According to GFN1-xTB (tight binding), NiSi2 in Fm-3m has an average volume per atom of 15 Å3/atom. Experimentally, it has a volume of 13.17 Å³/atom (diffraction).

At the PBE+U level, CrCsSiO4 in Pnma shows a cell parameter a of 9.220 Å, a b-axis length of 5.473 Å and a unit-cell edge length c of 10.34 Å.

At the PBEsol level, ordered Sc0.5In0.5N in R-3m (-1% isotropic strain within the (0001) plane) shows a cell parameter a of 3.219 Å, a unit-cell edge length c of 15.66 Å, a volumetric mass density of 6.657 g cm⁻³, a mean NN distance of 2.252 Å, a d_min(N–first shell) of 2.233 Å and a longest N–X distance (X = first-shell neighbor) of 2.310 Å.

At the PBEsol level, NbReP in Pnma shows a DOS near E_F (about ±0.4 eV) of 0.719 states/eV per atom.

According to PBE, ZrAl2BaSe6 in I-42m has an average volume per atom of 24 Å3/atom.

According to r2SCAN, an isolated sheet of GaSe (remark: doubtful) has a direction-averaged hole mass m_h (harmonic mean) of 2.854 m_0.

At the PBEsol level, ordered GeS0.5Se0.5 in R-3m shows an average volume per atom of 20 Å3/atom.

At the PBE level, TiLi5P3 in C2/c shows an average electron effective mass of 0.63 m_0.

According to PBE, Co2FeMn in P2/m (+1% [100] uniaxial strain) has an average volume per atom of 12 Å3/atom.

According to r2SCAN, ScSrGeH in P-6m2 (remark: without LO-TO splitting) has a highest-frequency Γ mode without LO–TO splitting of 693 cm^-1.

According to WC, an isolated sheet of BAs has an in-plane ⟨Y_2D⟩ of 111.5 N/m.

At the RPBE level, NbP in I41md (remark: without LO-TO splitting) shows a highest-frequency Γ mode without LO–TO splitting of 379 cm^-1. When NbP (I41md) is measured, the highest zone-centre phonon is 389.2 cm⁻¹ (non-centrosymmetric body-centred tetragonal (NbAs type), single crystal, 300 K, polarized micro-Raman).

At the MACE-MPA-0+D3(BJ) (machine-learned potential) level, rutile-type ZrO2 in P42/mnm (-0.5% biaxial strain in the (001) plane) shows an average volume per atom of 13 Å3/atom. Experimentally, unstrained ZrO2 (P21/c) has a volume of 11.70 Å³/atom (diffraction).

At the PBEsol level, LuGa2AlO6 in R3 shows a volumetric mass density of 7.175 g cm⁻³, a mean NN distance of 1.932 Å, a cell parameter a of 5.081 Å, a unit-cell edge length c of 13.58 Å and an avg. NN distance at the Lu site (6 neighbors) of 2.203 Å.

According to PBE, wurtzite InSb in P63mc (+0.5% biaxial strain in the (11-20) plane) has a strain along the (11-20) plane normal of -0.373 %.

At the PBE+D3(BJ) level, AuLiClI in Pmm2 shows a volumetric mass density of 5.810 g cm⁻³, a mean NN distance of 2.510 Å, a cell parameter a of 4.319 Å, a b-axis length of 4.642 Å, a unit-cell edge length c of 5.222 Å and an avg. NN distance at the Li site (2 neighbors) of 2.367 Å.

At the PBE level, SnTaSr2O6 in C2/m shows an average volume per atom of 14 Å3/atom.

According to r2SCAN, ZnCaO2 in P3m1 has a calculated lowest direct band-gap energy E_dir of 1.823 eV.

According to r2SCAN, Ta2Mo4CN5 in P3m1 has a DOS near E_F (about ±0.4 eV) of 0.372 states/eV per atom.

At the mBJ level, LiLuH2F2 in R3m (remark: doubtful) shows an average electron effective mass of 9.11 m_0.

According to LDA, SnSi2CGe2 in P3m1 has an average volume per atom of 17 Å3/atom.

According to HSE03, Al3LuO6 in R3 has a calculated band gap E_g of 6.6 eV.

According to rigid-ion Morse (force field), TiZr2Ba3O9 in P4/mmm has a lowest q = 0 optical phonon frequency ν_opt (minus sign if imaginary) of 82.54 cm^-1.

At the PET-OMAD-S (machine-learned potential) level, NiMo3Ti2 in P3m1 (under 2.5 GPa pressure) shows an average volume per atom of 15 Å3/atom.